| Crystal | Symmetry | System | Theory | Remark | Highest optical phonon frequency at Γ [cm⁻¹] | observed |
|---|---|---|---|---|---|---|
| Y$_3$Sc$_2$InN$_6$ | Cm, No. 8 | - | SevenNet-0 (machine-learned potential) | without LO-TO splitting | 570 | - |
| InGaTe$_2$ | I4/mcm, No. 140 | +3.6% biaxial strain in the (001) plane | PBEsol | without LO-TO splitting | 219 | - |
| MgSnN$_2$ | R3m, No. 160 | +3% biaxial strain in the (11-20) plane, other dimensions held | LDA | without LO-TO splitting | 636 | - |
| tetragonal WSi2 | I4/mmm | -1% uniaxial strain along [001] | PET-OMat-S (machine-learned potential) | without LO-TO splitting | 446 | WSi2 (I4/mmm): highest zone-centre phonon = 450 cm⁻¹ (film, Raman scattering) |
| rutile-type RuO$_2$ | - | -1% uniaxial strain along [001] | PET-MAD-S 1.6 (machine-learned potential) | without LO-TO splitting | 690 | unstrained RuO2 (rutile, P42/mnm): highest zone-centre phonon = 715 cm⁻¹ (B2g, highest of Raman-active modes only, Raman scattering) |
| SnPBr | P3m1, No. 156 | at 0.5 GPa | rVV10 | without LO-TO splitting | 292 | - |
| HfSTe | - | nanosheet, +1% biaxial strain in its plane | PET-MAD-S 1.6 (machine-learned potential) | without LO-TO splitting | 274 | - |
| SiSe2 | I-42d | on the lattice of SiS2 | PBEsol | without LO-TO splitting | 469 | unstrained SiSe2 (bulk chain structure of edge-sharing tetrahedra, Ibam): highest zone-centre phonon = 515 cm⁻¹ (Raman) |
| Bi$_2$O$_2$Te | I4/mmm, No. 139 | on the lattice of Bi2O2Se | CHGNet 0.3.0 (machine-learned potential) | without LO-TO splitting | 349 | - |
| tetragonal BaO2 | I4/mmm | +1% biaxial strain in the (110) plane | PBE | without LO-TO splitting | 874 | unstrained BaO2 (I4/mmm): highest zone-centre phonon = 843 cm⁻¹ (powder, Raman) |
| zinc-blende GaSb | F-43m | on the lattice of AlSb | PET-MAD-S 1.6 (machine-learned potential) | without LO-TO splitting | 215 | GaSb (F-43m): highest zone-centre phonon = 226 cm⁻¹ (by Raman scattering, on a bulk sample) |
| Pd3Fe | Pm-3m | on the lattice of Ni3Fe | MACE-MPA-0 (machine-learned potential) | without LO-TO splitting | 377 | - |
| La$_3$Ti$_3$Al$_2$C$_2$ | P4mm, No. 99 | - | PET-OMat-S (machine-learned potential) | without LO-TO splitting | 647 | - |
| SnSi$_3$ | R3m, No. 160 | -1.5% uniaxial strain along [0001] | RPBE | without LO-TO splitting | 468 | - |
| BaSrHfSnO$_6$ | I-4, No. 82 | - | PBE | without LO-TO splitting | 753 | - |
| SiGe | Pmm2, No. 25 | +1.5% biaxial strain in the (001) plane | r2SCAN | without LO-TO splitting | 469 | Si0.5Ge0.5 (diamond-type random alloy, Fd-3m): highest zone-centre phonon = 490 cm⁻¹ (film, 300 K, Raman scattering) |
| AsFeNi$_2$O$_6$ | R3, No. 146 | - | MACE-MPA-0 (machine-learned potential) | without LO-TO splitting | 658 | - |
| GeSi$_7$ | Pm, No. 6 | +3% shear strain between [010] and [100] | GFN1-xTB (tight binding) | without LO-TO splitting | 445 | - |
| SiO$_2$ | P6$_4$22, No. 181 | - | PBEsol | without LO-TO splitting | 1179 | SiO2 (P42/mnm): highest zone-centre phonon = 966.2 cm⁻¹ (Raman) |
| Ru$_5$Pt | P-6m2, No. 187 | - | PBE | without LO-TO splitting | 258 | - |
| VWN | Cm, No. 8 | - | PET-MAD-S 1.6 (machine-learned potential) | without LO-TO splitting | 680 | - |
| MoSTe | R3m, No. 160 | - | rev-vdW-DF2 | without LO-TO splitting | 402 | - |
| Zn$_2$NCl | P3m1, No. 156 | +3% biaxial strain in the (0001) plane | LDA | without LO-TO splitting | 623 | - |
| Rh$_3$Ge | Pm-3m, No. 221 | - | LDA | without LO-TO splitting | 243 | - |
| CdHgTe$_2$ | P3m1, No. 156 | +0.5% uniaxial strain along [11-20] | PBE | without LO-TO splitting | 133 | - |
| Cd$_3$SnS$_2$Se$_2$ | P3m1, No. 156 | - | RPBE | without LO-TO splitting | 260 | - |
| cubic perovskite CaHfO3 | Pm-3m | - | CHGNet 0.3.0 (machine-learned potential) | without LO-TO splitting | 664 | - |
| tetradymite-type Sb$_2$SeTe$_2$ | R-3m, No. 166 | +3% biaxial strain in the (0001) plane, other dimensions held | MACE-MPA-0+D3(BJ) (machine-learned potential) | without LO-TO splitting | 171 | unstrained Sb2SeTe2 (rhombohedral tetradymite-type, R-3m): highest zone-centre phonon = 168 cm⁻¹ (300 K, polarised micro-Raman) |
| Ga$_2$TeSe | - | nanosheet | r2SCAN | without LO-TO splitting | 299 | - |
| Bi$_2$FeAlO$_6$ | R3, No. 146 | - | MACE-MPA-0 (machine-learned potential) | not the ground state; without LO-TO splitting | 616 | - |
| Ti5AlSiC3 | R3m | - | SevenNet-l3i5 (machine-learned potential) | without LO-TO splitting | 679 | - |
| In$_3$GaNSb$_3$ | Pmm2, No. 25 | - | PET-OMAD-S (machine-learned potential) | without LO-TO splitting | 348 | - |